When a sheet of Bi2Se3 (+2% biaxial strain in its plane) is calculated with PET-MAD-S 1.6 (machine-learned potential) (remark: without LO-TO splitting), the highest-frequency Γ mode without LO–TO splitting is 175 cm⁻¹.

When Cd1 Se2 Sn1 [R-3m, rhombohedral] (lattice parameters set to PbSnSe2 values) is calculated with GGA-PBE (remark: without LO-TO splitting), the highest-frequency Γ mode without LO–TO splitting is 118 cm⁻¹.

When cubic InP [F-43m, cubic] (ε_biax = +3% in the (001) plane, all other strains zero) is calculated with RPBE (remark: without LO-TO splitting), the highest-frequency Γ mode without LO–TO splitting is 253 cm⁻¹. Experimentally, InP (F-43m) has a highest zone-centre phonon of 304 cm⁻¹ (at room temperature, by Raman scattering, on a single crystal).

When C1 V1 [Fm-3m, cubic] (lattice parameters set to NbC values) is calculated with GGA-PBE (remark: without LO-TO splitting), the highest-frequency Γ mode without LO–TO splitting is 279 cm⁻¹.